Simulation summary

Compound  Symmetry  System  Theory  Remark  Result  observed
rhombohedral ordered Mg0.5Zn0.5O  #166  (11-20) face, d_slab = 4.5 Å  PW91  -  ionization energy 3.98 eV  -
monoclinic WMoS2Te2  #8  -  DFT (LDA)  -  theoretical band gap 0.69 eV  -
monoclinic Mo3S4Se2  #8  isolated sheet, 2-layer stack  DFT (LDA)  doubtful  electron affinity 4.90 eV  -
orthorhombic Ba2PdO3  #71  (100) face, d_slab = 5.8 Å  DFT-r2SCAN  -  work function 2.91 eV  -
tetragonal Zr2Si (dizirconium silicide)  #140  substitutional hafnium on the zirconium site, 1 out of 16  DFT (LDA)  doubtful: it includes the strain energy of another functional's geometry  substitution energy 0.11 eV  -
Pd  Fm-3m  Cu substituting for Pd, 1 in 27  SevenNet-0 (machine-learned potential)  -  substitution energy -0.21 eV  -
cubic PdSe2 (palladium diselenide)  #205  substitutional cobalt on the palladium site, 1 out of 8  optB88-vdW  doubtful: it includes the strain energy of another functional's geometry  substitution energy 0.08 eV  -
cubic PtCu3  #221  -  DFT-PBE  -  lattice constant a 3.730 Å; density 12.34 g/cm³; mean distance to the nearest neighbour 2.638 Å; shortest distance between two atoms 2.638 Å  a = 3.682 Å (ordered Cu3Au type)
HT-clinoenstatite magnesium metasilicate  -  (001) face, d_slab = 4.9 Å  DFT (LDA)  doubtful: it includes the strain energy of another functional's geometry  surface energy 1.23 J/m2  -
rhombohedral ordered Cd0.5Hg0.5S  #160  -  DFT-PBEsol  doubtful: the gap is so narrow that the bands may be crossed or inverted  theoretical smallest direct gap 0.076 eV  -
rhombohedral InGaZnO4 (indium gallium zinc oxide)  #160  (11-20) face, d_slab = 6.6 Å  PBE+D3(BJ)  -  electron affinity 4.74 eV  -
hexagonal Zr4CdSnC2  #187  substitutional bismuth on the tin site, 1 out of 4  DFT-PBEsol  doubtful: it includes the strain energy of another functional's geometry  substitution energy 0.55 eV  -
orthorhombic TiAlAs  #43  biaxially strained by +2.4% in the ordered crystal's own (001) plane  DFT-PBE  -  lattice constant a 5.174 Å; lattice constant b 9.105 Å; lattice constant c 8.489 Å  -
SrSnP  P4/nmm  (100) surface, 6.5 Å film  PET-OMAD-S (machine-learned potential)  -  surface energy 0.72 J/m2  -
tetragonal Mn3Fe3GaAs  #115  -  SevenNet-l3i5 (machine-learned potential)  -  volume 12.3 Å³/atom  -
orthorhombic Cs2NiPd2Se4  #69  -  DFT-PBE  -  energy of formation -0.73 eV/atom  -
CdO  F-43m  -  MACE-MPA-0 (machine-learned potential)  -  volume 17.1 Å³/atom  CdO (Fm-3m): volume = 12.94 Å³/atom (diffraction)
hexagonal ordered Ta0.5Nb0.5C  #187  (11-20) face, d_slab = 3.7 Å  DFT-PBE  -  surface energy 2.12 J/m2  -
tetragonal CuBiOTe  #129  (100) face, d_slab = 10.0 Å  DFT-r2SCAN  -  ionization energy 3.94 eV  -
rhombohedral Li2MgMn3O8  #166  neutral manganese on the lithium site, calculated in a cell of 28 atoms  optB88-vdW  -  net spin moment of the cell 22 μB; largest spin moment on one atom 4.239 μB  -
TiMoTe4  P-6m2  Sb substituting for Mo, 1 in 4  TPSS  doubtful: it includes the strain energy of another functional's geometry  substitution energy 2.58 eV  -
monoclinic Co2AgCu  #8  (010) face, d_slab = 5.2 Å  DFT-PBEsol  -  work function 4.44 eV  -
tetragonal CaZrPt6B  #99  neutral boron-site vacancy, calculated in a cell of 36 atoms  DFT-PBEsol  -  mean outward shift of the defect site's first shell of neighbours -0.141 Å; largest shift of a host atom 0.509 Å  -
trigonal ordered GaSe0.75S0.25  #156  neutral gallium on the selenium site (site 1 of 6), calculated in a cell of 48 atoms  PBE+D3(BJ)  doubtful: the moment doesn't fit the electron count, so bands are partly filled on this k-mesh  net spin moment of the cell 0.750 μB; largest spin moment on one atom 0.092 μB  -